When triclinic Sc1 Se1 Te3 Y1 in #2 is calculated with r2SCAN, the energy of formation is -1.39 eV/atom. When triclinic Cu11 O26 V6 in #2 is calculated with r²SCAN+U, the energy of formation is -1.56 eV/atom. When orthorhombic O5 Si1 V2 in #70 is calculated with r²SCANh, the energy of formation is -2.93 eV/atom. We ran r2SCAN on monoclinic Al1 B1 S3 in #9 and found that its energy of formation is -0.77 eV/atom. When SiTeS in P21/c is calculated with r²SCAN+rVV10, the energy of formation is -0.39 eV/atom. We ran r2SCAN on tetragonal scandium tantalate in #109 and found that its energy of formation is -3.45 eV/atom. We ran r2SCAN on monoclinic Cs1 Cu1 P1 Se2 Te1 in #14 and found that its energy of formation is -0.57 eV/atom. We ran r2SCAN on hexagonal Ge8 Mg2 Ni9 in #191 and found that its energy of formation is -0.27 eV/atom. When orthorhombic chromium tantalate in #74 is calculated with r²SCAN+U, the energy of formation is -2.85 eV/atom. When hexagonal F6 In2 Th1 in #189 is calculated with r2SCAN, the energy of formation is -3.23 eV/atom. We ran rev-vdW-DF2 on orthorhombic palladium disulfide and found that its energy of formation is -0.32 eV/atom. Measurements on PdS2 (Pbca) find a formation enthalpy of -19.4 kcal/mol (298 K). We ran r²SCANh on rhombohedral Cd1 Ga30 P30 S1 in #146 (spin polarization neglected) and found that its energy of formation is -0.55 eV/atom. When orthorhombic Cs1 Dy3 Se5 in #62 is calculated with r²SCAN+rVV10, the energy of formation is -2.12 eV/atom. When cubic Mg1 Pd2 Sn1 in #225 is calculated with r2SCAN, the energy of formation is -0.67 eV/atom. When rhombohedral B2 Mg1 O6 Ti1 in #148 is calculated with r2SCAN, the energy of formation is -2.92 eV/atom. When B2SeS in P-3m1 is calculated with r²SCAN+D4, the energy of formation is -0.32 eV/atom. When rhombohedral Ni3 Yb1 in #166 is calculated with r2SCAN, the energy of formation is -0.27 eV/atom. When it is measured, the formation enthalpy is -104 kJ/mol, or -0.2695 eV/atom. We ran r²SCAN+rVV10 on tetragonal Ba1 Bi1 Li1 Te1 in #129 and found that its energy of formation is -1.29 eV/atom. When Bi2Hg4TaF12 in P1 is calculated with r²SCAN+rVV10, the energy of formation is -2.36 eV/atom. When tetragonal ordered Ba0.75Sr0.25O in #139 is calculated with HSE06, the energy of formation is -2.58 eV/atom. When monoclinic Ba6 Fe4 Ga2 O21 Si3 in #3 is calculated with r²SCAN+U, the energy of formation is -2.70 eV/atom. When cubic lithium oxide in #224 is calculated with r2SCAN, the energy of formation is -1.66 eV/atom. In experiments on Li2O (fluorite type, Fm-3m), the formation enthalpy is -142.4 kcal/mol (298 K). When monoclinic O8 Si1 Te2 in #13 is calculated with HSE06, the energy of formation is -1.33 eV/atom. When bornhardtite (tricobalt tetraselenide) is calculated with r2SCAN, the energy of formation is -0.34 eV/atom. When Co0.75Se (alloy, γ) is measured, the formation enthalpy is -54.5 kJ/mol (298.15 K, recalculated from 700 K with estimated heat capacity, electrochemical cell EMF).